{"compound": "MgZnO₂", "space_group": "I4₁/amd, No. 141", "system": "(001) surface, 8.6 Å thin film", "method": "HSE06@PBE", "electron affinity [eV]": 3.02}
{"compound": "NiSnO₂Cl₂", "space_group": "Pmm2, No. 25", "system": "neutral point defect V_Ni, periodic cell with 24 atoms", "method": "rev-vdW-DF2", "mean outward shift of the defect site's first shell of neighbours [Å]": 0.167, "largest shift of a host atom [Å]": 0.420}
{"compound": "Cu₂GaAlO₄", "space_group": "P-3m1, No. 164", "system": "neutral point defect V_O (next to 3 Al and 1 Cu), periodic cell with 32 atoms", "method": "HSEsol", "theoretical widest gap near the Fermi level [eV]": 2.417, "theoretical gap between filled and empty levels [eV]": 2.417, "lab value": "undoped CuAl0.5Ga0.5O2 (alloy, R-3m): band gap 2.84 eV (optical absorption)"}
{"compound": "pyrite-type NiS₂", "system": "(001) surface, 8.3 Å thin film", "method": "LDA", "remark": "doubtful: it includes the strain energy of another functional's geometry", "surface energy [J/m²]": 0.53}
{"compound": "CdHgSSe", "space_group": "P3m1, No. 156", "method": "vdW-DF-cx", "remark": "doubtful: it includes the strain energy of another functional's geometry", "formation energy [eV per atom]": -0.44}
{"compound": "Zn₂STe", "space_group": "P3m1, No. 156", "system": "(11-20) surface, 6.1 Å thin film", "method": "r2SCAN+D3(BJ)", "electron affinity [eV]": 3.36}
{"compound": "Hf2TiS3Se3", "space_group": "Cm", "system": "sheet, 2 layers", "method": "rev-vdW-DF2", "remark": "doubtful: the gap is so narrow that the bands may be crossed or inverted", "theoretical smallest direct gap [eV]": 0.177}
{"compound": "CdZnS2", "space_group": "R3m", "system": "(11-20) surface, 5.9 Å film", "method": "PET-MAD-S 1.6+D3(BJ) (machine-learned potential)", "surface energy [J/m²]": 0.62}
{"compound": "IrCuAl2", "space_group": "P63mc", "system": "Co substituting for Ir, 1 in 8", "method": "PBE", "density of states within about 0.4 eV of the Fermi level [states/eV per atom]": 0.427}
{"compound": "SnSi₂Ge₃", "space_group": "Imm2, No. 44", "system": "(010) surface, H-terminated 12.1 Å slab", "method": "PBE0@PBE", "theoretical band gap [eV]": 1.89}
{"compound": "Cu3Se2", "space_group": "Cm", "system": "neutral Se vacancy, 30-atom cell, Cu-rich", "method": "PBEsol", "formation energy [eV]": 1.88}
{"compound": "B1 HfN", "method": "PBE", "remark": "doubtful: it includes the strain energy of another functional's geometry", "formation energy [eV per atom]": -1.67, "lab value": "formation enthalpy -369.4 kJ/mol (NaCl type)"}
{"compound": "CoNi2Si6", "space_group": "Immm", "system": "Fe substituting for Co, 1 in 4", "method": "r²SCAN", "substitution energy [eV]": 0.46}
{"compound": "Y₃ScCu₄", "space_group": "Im-3m, No. 229", "method": "LDA", "theoretical band gap [eV]": 0.00}
{"compound": "CoO₈I₂", "space_group": "R-3, No. 148", "system": "2D sheet, thickness 1 layer", "method": "rev-vdW-DF2", "magnetic moment [μB per atom]": 0.05}
{"compound": "BaSrCa₂Nb₄O₁₂", "space_group": "I4mm, No. 107", "method": "r²SCAN", "remark": "doubtful: it includes the strain energy of another functional's geometry", "energy of mixing from BaCaNb2O6 and SrCaNb2O6 in the P4mm structure [meV/atom]": 0.447}
{"compound": "BaZrO₃", "space_group": "I4/mcm, No. 140", "system": "point defect La_Zr, site fraction 1/6", "method": "PBE", "lattice constant a [Å]": 6.024, "lattice constant c [Å]": 8.655, "mean distance from the doped site to its 6 nearest neighbours [Å]": 2.351, "change in volume per atom [%]": 4.079}
{"compound": "Mo₄Se₅S₃", "space_group": "Cm, No. 8", "system": "neutral point defect V_S (site 3 of 3), 24-atom supercell, elemental reference states", "method": "PBE+D3(BJ)", "formation energy [eV]": 3.50}
{"compound": "zinc-blende InSb", "space_group": "F-43m", "system": "(110) surface, 6.9 Å film", "method": "PBEsol", "electron affinity [eV]": 4.47, "lab value": "electron affinity 4.59 eV (single crystal, (110) face, photoelectric threshold minus gap)"}
{"compound": "PdPTe", "space_group": "Cm, No. 8", "system": "neutral point defect Te_Pd, periodic cell with 24 atoms", "method": "LDA", "mean outward shift of the defect site's first shell of neighbours [Å]": 0.272, "largest shift of a host atom [Å]": 0.779}
{"compound": "Sn3Si2GeC6", "space_group": "Cm", "method": "PBE", "remark": "doubtful", "electron effective mass [electron masses]": 0.32}
{"compound": "CoNiGe2Si2", "space_group": "R3m", "method": "r²SCAN", "density of states within about 0.2 eV of the Fermi level [states/eV per atom]": 0.181}
{"compound": "rock-salt SnTe", "space_group": "Fm-3m, No. 225", "method": "PBE", "remark": "doubtful: the k-points may have missed a band edge, or a crossing of bands", "theoretical gap between filled and empty levels [eV]": 0.049}
{"compound": "Zn₆Ga₂AlBN₈", "space_group": "P1, No. 1", "method": "PBE+D3(BJ)", "volume [Å³ per atom]": 13.2}
{"compound": "NbW₂Mo", "space_group": "Cmm2, No. 35", "system": "(010) surface, 4.5 Å thin film", "method": "revPBE", "remark": "doubtful: it includes the strain energy of another functional's geometry", "surface energy [J/m²]": 2.84}
{"compound": "TaTiC₂", "space_group": "P4/mmm, No. 123", "method": "PET-OMAD-S (machine-learned potential)", "volume [Å³ per atom]": 10.4}
{"compound": "baddeleyite-type TiO₂", "system": "(001) surface, 4.9 Å thin film", "method": "LDA+U", "remark": "doubtful: the cells may differ in a second way, such as a distortion that only some of them made, so their differences needn't come from the stated change", "electron affinity [eV]": 4.58, "lab value": "TiO2 (phase not stated): electron affinity 4.2 eV (approximate, solar cell photoanode)"}
{"compound": "rock-salt CaTe", "system": "(110) surface, 11.1 Å thin film", "method": "WC", "remark": "doubtful: it includes the strain energy of another functional's geometry", "surface energy [J/m²]": 0.69}
{"compound": "Si8C5Ge3", "space_group": "P-4", "system": "neutral C vacancy (site 4 of 4), 32-atom cell, from the pure elements", "method": "PBE", "remark": "doubtful: it includes the strain energy of another functional's geometry", "formation energy [eV]": 2.44}
{"compound": "Zr3CN2", "space_group": "I4/mmm", "system": "neutral Zr vacancy (next to 1 C and 5 N), 30-atom cell", "method": "RPBE", "density of states within about 0.4 eV of the Fermi level [states/eV per atom]": 0.227}
{"compound": "HfZrSi₂O₈", "space_group": "I-4m2, No. 119", "system": "neutral point defect Hᵢ, periodic cell with 36 atoms", "method": "PBE", "largest shift of a host atom [Å]": 0.432}
{"compound": "Sc₂InGaO₆", "space_group": "R3, No. 146", "system": "neutral point defect Scᵢ, periodic cell with 40 atoms", "method": "PBEsol", "theoretical widest gap near the Fermi level [eV]": 2.579, "theoretical gap between filled and empty levels [eV]": 0.000}